compound; symmetry; system; method; atomic volume [Å^3/atom]; experiment
trigonal Ag2BaS2; P-3m1, No. 164; -; DFT-r2SCAN; 24.1; volume = 23.97 Å³/atom (diffraction)
trigonal In2N3Sc; P-3m1, No. 164; -; DFT-PBEsol; 12.0; -
A15 GeTa3; -; -; DFT-r2SCAN; 17.0; -
tetragonal Al7AuCa2; P4mm, No. 99; -; BLYP; 21.9; -
cubic AlCo4Nb; F-43m, No. 216; uniaxial strain ∥ [001]: -1.5%; DFT-HSE06; 11.7; -
monoclinic BiInS3; P21/m, No. 11; (010)-plane biaxial strain: -0.8%; DFT-PBEsol; 24.6; -
Ir2GaAl; P4/mmm; -; DFT-HSE06; 13.6; -
Sc2InAlN4; Cmmm; -3% biaxial strain in the (100) plane; DFT (LDA); 10.2; -
tetragonal F2FeO2Sr2; I4/mmm, No. 139; uniaxial strain ∥ [110]: -1.2%; DFT-HSE06; 14.8; -
α-O5V2; -; (001)-plane biaxial strain: +1%; DFT-PBEsol; 12.6; unstrained O5V2 (Pmmn): volume = 12.65 Å³/atom (diffraction)
trigonal CMoNTi; P-3m1, No. 164; -; PET-MAD-S 1.6 (machine-learned potential); 10.2; -
orthorhombic Cu3Ge; -; uniaxial strain ∥ [001]: -0.5%; vdW-DF3-opt1; 12.3; -
CaFeOS; P21; +1.2% biaxial strain in the (100) plane; HISS; 18.2; unstrained CaFeOS (P63mc): volume = 17.29 Å³/atom (293 K, diffraction)
monoclinic O3ScY; P21/m, No. 11; -; DFT-PBEsol; 12.7; -
tetragonal ordered Mg0.6Zn0.4Te; I-4m2, No. 119; -; DFT (LDA); 30.7; -
Ag2ScF5; Immm; -; DFT-PBEsol; 14.2; -
Ba4N2HI; R-3m; -; r2SCAN+D3(BJ)-ATM; 27.5; -
rhombohedral CSi2Sn; R3m, No. 160; -; DFT-HSE06; 17.9; -
monoclinic NbS8W3; C2/m, No. 12; -; rVV10; 18.9; -
tetragonal Ga4SrY; I-4m2, No. 119; -; SevenNet-0 (machine-learned potential); 23.4; -
triclinic ordered Ba2SnSe0.5S3.5; P1, No. 1; -; HISS; 30.6; -
tetragonal NiTa; P4/nmm, No. 129; -; HISS; 14.1; -
tetragonal AuBa4C2LiO10; I-42m, No. 121; -; DFT-PBEsol; 14.2; -
9R Cu; -; -; DFT-r2SCAN; 11.4; Cu (Fm-3m): volume = 11.81 Å³/atom (diffraction)
antiperovskite InNTi3; -; uniaxial strain ∥ [001]: +1.5%; MACE-MPA-0 (machine-learned potential); 15.0; -
monoclinic ordered MgAs0.5P1.5; C2, No. 5; -; DFT-PBEsol; 21.7; -
tetragonal Ru3V2Zn; P4/mmm, No. 123; uniaxial strain ∥ [001]: -0.8%; DFT-HSE06; 13.2; -
hexagonal InP; P-6m2, No. 187; -; TPSS; 21.7; InP (F-43m): volume = 25.41 Å³/atom (diffraction)
monoclinic CuO6Y3; P2/m, No. 10; -; MS-PBEl; 12.9; -
tetragonal ordered ZnSe0.8Te0.2; I-4m2, No. 119; -; PET-OMAD-S+D3(BJ) (machine-learned potential); 22.7; -
monoclinic B2Ga2InP5; Cm, No. 8; -; MACE-MPA-0 (machine-learned potential); 17.6; -
tetragonal Nb4NiPd3Ta4; I4mm, No. 107; pressure: 1.5 GPa; DFT-PBEsol; 16.1; -